* (112̄0) NiAg surface [P6̄m2, No. 187], 6.7 Å thick layer: PET-OMat-S (machine-learned potential) E_surf 1.11 J m⁻²
* (100) hafnium titanate surface [I4̄m2, No. 119], 3.9 Å thick layer: PBEsol E_surf 0.73 J m⁻²
* stannous fluoride [P4₁2₁2, No. 92], Li_Sn, 1 of 8 replaced: PET-OMat-S (machine-learned potential) ΔE_sub -0.59 eV
* AuFeSe2 [R3m], (11-20) surface, 6.2 Å film: PBE (remark: doubtful: the cells may differ in a second way, such as a distortion that only some of them made, so their differences needn't come from the stated change) electron work function 5.23 eV
* BaZrTe₆ [Amm2, No. 38], freestanding sheet, 2L: PBE+D3(BJ) density of states within about 0.2 eV of the Fermi energy 0.393 states/eV per atom
* Lu₂CdS₄ [I4₁/amd, No. 141]: PBE calculated largest gap near E_F 1.220 eV, calculated ε(lowest unoccupied) − ε(highest occupied) 1.220 eV [expt.: Lu2CdS4 (Fd-3m): band gap = 2.5 eV (powder, 300 K, optical)]
* PbCdSe₂ [Pmn2₁, No. 31]: r2SCAN m_h* (harmonic average over directions) 0.359 m_0
* Mg₂CdZnO₄ [P4/mmm, No. 123]: PBEsol C44 87.40 GPa
* β-GaS [P63/mmc], sheet, 3 layers: revPBE+D3(BJ) m_h* (harmonic average over directions) 4.850 m_0
* GeSi₃ [P1, No. 1], neutral v_Ge (site 2 of 3), 24-atom supercell, Si-rich conditions: PBEsol (remark: doubtful: the cell, or its vacuum, may be too small for this result) formation energy E_f 2.88 eV
* CaWO4 [I41/a]: rSCAN calculated largest gap near E_F 4.321 eV, calculated ε(lowest unoccupied) − ε(highest occupied) 4.321 eV
* In2Al2P3As [Cm]: PW91 m_h* (harmonic average over directions) 0.197 m_0
* Sc₂Al₃InN₆ [P1, No. 1]: MACE-MPA-0 (machine-learned potential) bulk elastic modulus 146 GPa
* (112̄0) CoCu surface [P6̄m2, No. 187], 6.2 Å thick layer: PBE mean nearest-neighbour (NN) spacing 2.395 Å, extent of the slab's atomic coordinates along the surface normal 5.004 Å, separation of the closest pair of atoms 2.313 Å
* α-zinc diphosphide: PBEsol heat of formation -0.24 eV atom⁻¹ [expt.: formation enthalpy = -101.7 kJ/mol (tetragonal, 298 K)]
* Pd2GaSb [Pmn21], (100) surface, 7.5 Å film: PBEsol density of states within about 0.2 eV of the Fermi energy 0.428 states/eV per atom
* ReAg₂Cl₆ [R3̄, No. 148], freestanding sheet, 2L: rev-vdW-DF2 maximum local spin moment 2.271 Bohr magnetons
* manganese ditelluride, slab cut parallel to the (001) plane, approximately 8 Å thick, with Ti on the outermost Mn sites: PBE electron work function 4.88 eV
* NbWMo2 [Cmm2], (010) surface, 9.1 Å film: WC electron work function 4.33 eV
* TaVO₅ [Pmn2₁, No. 31]: revPBE (remark: doubtful: it includes the strain energy of another functional's geometry) heat of formation -2.46 eV atom⁻¹
* diaspore (HAlO₂), (110) facet, 6.9 Å thick layer: r2SCAN+rVV10 conduction band minimum below the vacuum level 2.51 eV
* Ca₄PSbO [I4mm, No. 107]: MACE-MPA-0 (machine-learned potential) Hill shear modulus 34.36 GPa, modulus of elasticity (Hill average) 82.91 GPa, C11 95.10 GPa, C12 31.79 GPa, C13 20.30 GPa, C33 89.87 GPa
* HfTiSe₂Te₂ [Pm, No. 6], freestanding sheet, 2L: r2SCAN+D3(BJ) (remark: doubtful) electron work function 5.03 eV
* In2GaSb3 [Cm], Cd substituting for Ga, 1 in 5: r2SCAN a 7.853 Å, unit-cell parameter b 13.67 Å, cell parameter along the c axis 4.547 Å, mean dopant–neighbour distance over the 4 closest atoms 2.795 Å, relative variation of the volume per atom 0.787 %